Simulation summary

According to r2SCAN, NaGdIn2Br6 (space group C2) has an E$_{form}$ of -1.50 eV per atom.

According to PBE, Tl$_{8}$TeSe$_{3}$ (space group P$\bar{4}$) has an E$_{form}$ of -0.27 eV per atom.

According to r2SCAN+rVV10, Ti$_{3}$Bi (space group Pm$\bar{3}$m) (treated as non-magnetic) has an E$_{form}$ of -0.14 eV per atom.

At the r2SCAN level, Mn3Ir8Al5 (space group Pm-3m) shows an E$_{form}$ of -0.83 eV per atom.

At the r2SCAN+rVV10 level, CsAuI$_{4}$ (space group P2$_{1}$/c) shows an E$_{form}$ of -0.67 eV per atom.

According to r2SCAN, Cu$_{3}$Mn$_{4}$ZrO$_{12}$ (space group Im$\bar{3}$) has an E$_{form}$ of -1.87 eV per atom.

According to r2SCAN, LiSiBO4 (space group I-4) (no spin) has an E$_{form}$ of -2.77 eV per atom.

At the r2SCAN+rVV10 level, Lu3InSe6 (space group P21/m) shows an E$_{form}$ of -1.70 eV per atom.

At the r2SCAN level, Na3SrTaO5 (space group P-1) shows an E$_{form}$ of -2.59 eV per atom.

At the r2SCAN+rVV10 level, KH$_{4}$Cl$_{5}$ (space group P4/nmm) shows an E$_{form}$ of -0.94 eV per atom.

At the r2SCAN level, KRe$_{3}$O$_{2}$N$_{4}$ (space group Amm2) shows an E$_{form}$ of -0.73 eV per atom.

According to r2SCAN, BaAgSi (space group Immm) has an E$_{form}$ of -0.38 eV per atom.

As measured, FeAsO4 (P21/c) has a formation enthalpy of -899 kJ/mol, or -1.553 eV/atom (298.15 K, calorimetry). According to r2SCAN+rVV10, FeAsO4 (space group I41md) has an E$_{form}$ of -1.46 eV per atom.

At the r2SCAN+rVV10 level, Ba2SbBr (space group R-3m) shows an E$_{form}$ of -1.79 eV per atom.

According to r2SCAN, CsNiBr$_{3}$ (space group P6$_{3}$/mmc) has an E$_{form}$ of -1.28 eV per atom.

According to r2SCAN, KLiF2 (space group C2/c) has an E$_{form}$ of -3.03 eV per atom.

At the r2SCAN+rVV10 level, Na$_{3}$TaS$_{4}$ (space group I$\bar{4}$3m) shows an E$_{form}$ of -1.31 eV per atom.

At the r2SCAN+rVV10 level, CrTiV$_{2}$O$_{6}$ (space group R3) shows an E$_{form}$ of -2.81 eV per atom.

At the r2SCAN level, LaAl (space group Pm$\bar{3}$m) shows an E$_{form}$ of -0.38 eV per atom.

At the r2SCAN+U level, NaSrVO$_{4}$ (space group P3) shows an E$_{form}$ of -2.74 eV per atom.

Experimentally, CdTe (zincblende, F-43m) has a formation enthalpy of -22.1 kcal/mol. At the PBE level, CdTe (space group I4/mmm) shows an E$_{form}$ of -0.33 eV per atom.

According to r2SCAN+rVV10, GdWO$_{3}$N (space group P1) has an E$_{form}$ of -2.57 eV per atom.

At the r2SCAN level, RbBa$_{2}$Ta$_{3}$O$_{10}$ (space group I4mm) shows an E$_{form}$ of -3.12 eV per atom.

At the r2SCAN+rVV10 level, Li2 Pr1 Sb2 (space group P4/nmm) shows an E$_{form}$ of -0.88 eV per atom.